Computed values

According to HSEsol, Ag32Zr8Se31S [Cm, No. 8] has a volume of 25.2 Å³/atom.

According to r2SCAN, LaY7O12 [C2/c] has a volume of 15.3 Å³/atom.

According to r2SCAN, Sr4IrO6 [R-3c, No. 167] has a volume of 14.8 Å³/atom. In the lab, Sr4IrO6 (R-3c) shows a volume of 14.79 Å³/atom (diffraction).

According to r2SCAN, LaAuAs2 [Fmm2, No. 42] has a volume of 22.6 Å³/atom.

At the r2SCAN level, AuCu3-type MgPd3 shows a volume of 15.2 Å³/atom.

According to r2SCAN, Sc2Ge2O7 [P2_1/c, No. 14] has a volume of 12.4 Å³/atom.

According to r2SCAN+rVV10, TaNiTe5 [Cmcm, No. 63] has a volume of 26.7 Å³/atom.

According to r2SCAN+rVV10, Sr3IrO6 [P2_1/c, No. 14] has a volume of 14.5 Å³/atom.